Simulation summary

Within HSE, Ac4Se3STe2 (space group Cm) ([010] axis strained uniaxially by +1%) is found to have a calculated electronic band gap of 2.7 eV.
Within GGA-PBEsol, Cu4ZrS4 (space group I-42m) (under biaxial strain of +0.8% in the (110) plane) (remark: without LO-TO splitting) is found to have a highest phonon wavenumber at q = 0 (without LO–TO splitting) of 431 1/cm.
Sr2Nb2O7 (space group Cmc21) was studied in r²SCAN, where its mean atomic volume equals 14 A^3/atom. In experiments on it, the volume is 13.58 Å³/atom (diffraction).
Within HSE, cubic perovskite CaSnO3 (space group Pm-3m) is found to have a wavenumber of the lowest-lying optical phonon at the Brillouin zone centre (negative if imaginary) of -129.5 1/cm.